DFT results

Crystal, Space group, System, Theory, Result, observed
In₂NAs, P3m1, -, DFT-PBE, cell length a 3.929 angstrom; unit cell dimension c 6.663 angstrom; density 5.939 g cm⁻³; average nearest-neighbour interatomic distance 2.322 angstrom, -
CuPt-ordered In₂AsSb, -, "(11-20) biaxial strain, ε = +0.8%", DFT-PBEsol, cell length a 4.481 angstrom; unit cell dimension c 22.06 angstrom; density 5.577 g cm⁻³; average nearest-neighbour interatomic distance 2.695 angstrom; minimum first-shell coordination distance d_min of As 2.648 angstrom; maximum distance from As to its first-shell neighbors 2.712 angstrom, -
lanthanum copper oxyselenide (LaCuOSe), P4/nmm, "(001) biaxial strain, ε = +2%", DFT-PBEsol, cell length a 4.097 angstrom; unit cell dimension c 8.435 angstrom; density 6.976 g cm⁻³; average nearest-neighbour interatomic distance 2.432 angstrom; minimum first-shell coordination distance d_min of Se 2.493 angstrom; maximum distance from Se to its first-shell neighbors 2.493 angstrom, "unstrained LaCuOSe (P4/nmm): a = 4.066, c = 8.812 Å"
In₂Ga₂As₃Sb, Amm2, -, DFT-PBE, cell length a 4.310 angstrom; lattice parameter b 8.577 angstrom; unit cell dimension c 12.23 angstrom; density 5.257 g cm⁻³; average nearest-neighbour interatomic distance 2.584 angstrom, -
GaGe₂SbTe₅, P3m1, "(0001) biaxial strain, ε = -0.75%", rVV10, cell length a 4.244 angstrom; unit cell dimension c 17.17 angstrom; density 6.043 g cm⁻³; average nearest-neighbour interatomic distance 2.957 angstrom; minimum first-shell coordination distance d_min of Ge 2.952 angstrom; maximum distance from Ge to its first-shell neighbors 3.088 angstrom, -
TiFeO4, C222, +0.75% uniaxial strain along [110], DFT-PBEsol, cell length a 5.204 angstrom; lattice parameter b 9.464 angstrom; unit cell dimension c 5.256 angstrom; density 4.303 g cm⁻³; average nearest-neighbour interatomic distance 1.885 angstrom; minimum first-shell coordination distance d_min of Ti 1.912 angstrom, -
TaSnSe₄, P-3m1, "(0001) biaxial strain, ε = -3%", PBE+D3(BJ), cell length a 3.540 angstrom; unit cell dimension c 12.35 angstrom; density 7.626 g cm⁻³; average nearest-neighbour interatomic distance 2.634 angstrom; minimum first-shell coordination distance d_min of Ta 2.612 angstrom; maximum distance from Ta to its first-shell neighbors 2.612 angstrom, -
SnGe₂O₆, C2, -, DFT-r2SCAN, cell length a 9.132 angstrom; lattice parameter b 4.943 angstrom; unit cell dimension c 5.858 angstrom; density 4.520 g cm⁻³; average nearest-neighbour interatomic distance 1.768 angstrom; β angle of the conventional unit cell 90.11 °, -
ZrTi3O8, C222, -2.4% biaxial strain in the (100) plane, DFT-PBEsol, cell length a 5.555 angstrom; lattice parameter b 9.656 angstrom; unit cell dimension c 5.284 angstrom; density 4.252 g cm⁻³; average nearest-neighbour interatomic distance 1.935 angstrom; minimum first-shell coordination distance d_min of O 1.904 angstrom, -
TiFe, Pm-3m, -, DFT-PBE, cell length a 2.950 angstrom; density 6.710 g cm⁻³; average nearest-neighbour interatomic distance 2.555 angstrom, "a = 2.97 Å (A2, probably ordered as B2 type), density = 6.5 g/cm³ (298 K, as-cast)"
CdIn2Se4, Fmm2, -, DFT-PBE, cell length a 8.331 angstrom; lattice parameter b 8.335 angstrom; unit cell dimension c 12.16 angstrom; density 5.177 g cm⁻³; average nearest-neighbour interatomic distance 2.651 angstrom, "CdIn2Se4 (P-42m): density = 5.54 g/cm³ (direct experimental density, not x-ray)"
WMoO₆, Pm, "(001) biaxial strain, ε = +1%", rev-vdW-DF2, cell length a 3.880 angstrom; lattice parameter b 3.777 angstrom; unit cell dimension c 7.190 angstrom; density 6.099 g cm⁻³; average nearest-neighbour interatomic distance 1.790 angstrom; minimum first-shell coordination distance d_min of Mo 1.678 angstrom, -
AlB3N4, Amm2, at 2 GPa, rVV10, cell length a 2.647 angstrom; lattice parameter b 12.52 angstrom; unit cell dimension c 9.417 angstrom; density 2.457 g cm⁻³; average nearest-neighbour interatomic distance 1.516 angstrom; minimum first-shell coordination distance d_min of N 1.364 angstrom, -
Al2Ga2SiO8, C2/m, +1.6% uniaxial strain along [100], DFT-PBEsol, cell length a 12.19 angstrom; lattice parameter b 2.885 angstrom; unit cell dimension c 9.188 angstrom; density 4.455 g cm⁻³; average nearest-neighbour interatomic distance 1.817 angstrom; minimum first-shell coordination distance d_min of Al 1.853 angstrom, -
Y₈O₈STe₃, P4/mmm, external pressure of 2 GPa, DFT-PBEsol, cell length a 3.828 angstrom; unit cell dimension c 24.10 angstrom; density 5.895 g cm⁻³; average nearest-neighbour interatomic distance 2.427 angstrom; minimum first-shell coordination distance d_min of S 3.239 angstrom; maximum distance from S to its first-shell neighbors 3.962 angstrom, -
Cd4SeS3, Pm-3m, -, DFT-PBEsol, cell length a 5.449 angstrom; density 6.411 g cm⁻³; average nearest-neighbour interatomic distance 2.725 angstrom, -
rutile GeO2, P42/mnm, started as rutile, PBE+D3(BJ), cell length a 4.455 angstrom; unit cell dimension c 2.900 angstrom; density 6.037 g cm⁻³; average nearest-neighbour interatomic distance 1.895 angstrom; shortest interatomic distance involving Ge 1.895 angstrom, "a = 4.395, c = 2.86 Å (X-ray diffraction), density = 6.239 g/cm³ (tetragonal, 298 K)"
AgLaNb2O7, I-4m2, at 2.5 GPa, DFT-PBEsol, cell length a 3.863 angstrom; unit cell dimension c 20.80 angstrom; density 5.827 g cm⁻³; average nearest-neighbour interatomic distance 2.018 angstrom, -
KScZr₂O₆, Pmm2, external pressure of 3 GPa, DFT-PBEsol, cell length a 3.502 angstrom; lattice parameter b 7.872 angstrom; unit cell dimension c 4.971 angstrom; density 4.393 g cm⁻³; average nearest-neighbour interatomic distance 2.062 angstrom; minimum first-shell coordination distance d_min of Zr 1.935 angstrom, -
TaNbAsP, Imm2, -, DFT-PBEsol, cell length a 3.360 angstrom; lattice parameter b 3.388 angstrom; unit cell dimension c 11.46 angstrom; density 9.665 g cm⁻³; average nearest-neighbour interatomic distance 2.539 angstrom; minimum first-shell coordination distance d_min of P 2.511 angstrom, -
ScB12, Fm-3m, -, DFT-PBEsol, cell length a 7.370 angstrom; density 2.899 g cm⁻³; average nearest-neighbour interatomic distance 1.765 angstrom; minimum first-shell coordination distance d_min of B 1.684 angstrom; maximum distance from B to its first-shell neighbors 1.764 angstrom, "a = 7.422 Å (UB12 type, X-ray powder diffraction), density = 2.836 g/cm³ (cubic, X-ray density)"
Ga₄P₃Sb, Cm, -, DFT-PBEsol, cell length a 13.13 angstrom; lattice parameter b 3.961 angstrom; unit cell dimension c 6.869 angstrom; density 4.657 g cm⁻³; average nearest-neighbour interatomic distance 2.381 angstrom; β angle of the conventional unit cell 100.0 °, -
LaRhGe₃, I4mm, "(110) biaxial strain, ε = -3%", DFT-r2SCAN, cell length a 4.436 angstrom; unit cell dimension c 9.775 angstrom; density 7.950 g cm⁻³; average nearest-neighbour interatomic distance 2.557 angstrom; minimum first-shell coordination distance d_min of La 3.160 angstrom; maximum distance from La to its first-shell neighbors 3.571 angstrom, "unstrained LaRhGe3 (I4mm): a = 4.42, c = 10.046 Å (300 K, neutron powder diffraction)"
GeMnFe3O7, P63, -, PBE+U, cell length a 8.043 angstrom; unit cell dimension c 4.969 angstrom, -
BiSb3SeTe5, Imm2, +0.75% biaxial strain in the (001) plane, DFT-PBEsol, cell length a 4.399 angstrom; lattice parameter b 6.294 angstrom; unit cell dimension c 21.97 angstrom; density 7.050 g cm⁻³; average nearest-neighbour interatomic distance 3.054 angstrom; minimum first-shell coordination distance d_min of Bi 3.120 angstrom, -
Ba₂PtAuAs₂, P-6m2, "(11-20) biaxial strain, ε = +1.5%", DFT-PBE, cell length a 4.497 angstrom; unit cell dimension c 9.659 angstrom; density 8.127 g cm⁻³; average nearest-neighbour interatomic distance 2.862 angstrom; minimum first-shell coordination distance d_min of Pt 2.569 angstrom; maximum distance from Pt to its first-shell neighbors 2.599 angstrom, -
Hf2WMo3N6, P3m1, at 1.5 GPa, DFT-r2SCAN, cell length a 2.920 angstrom; unit cell dimension c 17.16 angstrom; density 11.96 g cm⁻³; average nearest-neighbour interatomic distance 2.201 angstrom; minimum first-shell coordination distance d_min of W 2.188 angstrom; maximum distance from W to its first-shell neighbors 2.201 angstrom, -
Mo₃S₄Se₂, -, free-standing 2D crystal, DFT (LDA), cell length a 3.161 angstrom; lattice parameter b 16.41 angstrom; average nearest-neighbour interatomic distance 2.403 angstrom; geometric thickness (center to center of the outermost atoms) 3.268 angstrom; minimum first-shell coordination distance d_min of Se 2.496 angstrom; maximum distance from Se to its first-shell neighbors 2.501 angstrom, -
PdIr₃GeSi, Pmma, external pressure of 9 GPa, DFT-PBE, cell length a 5.429 angstrom; lattice parameter b 3.878 angstrom; unit cell dimension c 8.010 angstrom; density 15.44 g cm⁻³; average nearest-neighbour interatomic distance 2.477 angstrom; minimum first-shell coordination distance d_min of Ge 2.449 angstrom, -
Ta2PdS6, -, sheet, DFT-PBEsol, cell length a 3.233 angstrom; lattice parameter b 18.01 angstrom; average nearest-neighbour interatomic distance 2.391 angstrom; geometric thickness (center to center of the outermost atoms) 3.650 angstrom; minimum first-shell coordination distance d_min of S 2.327 angstrom; maximum distance from S to its first-shell neighbors 2.587 angstrom, -
NaSr₂O₆I, Fm-3m, -, DFT-PBEsol, cell length a 8.105 angstrom; density 5.255 g cm⁻³; average nearest-neighbour interatomic distance 2.104 angstrom, -
Ti₄MoN₅, R-3m, "(0001) biaxial strain, ε = -2%", DFT-PBE, cell length a 2.936 angstrom; unit cell dimension c 38.02 angstrom; density 6.272 g cm⁻³; average nearest-neighbour interatomic distance 2.105 angstrom; minimum first-shell coordination distance d_min of Ti 2.084 angstrom; maximum distance from Ti to its first-shell neighbors 2.113 angstrom, -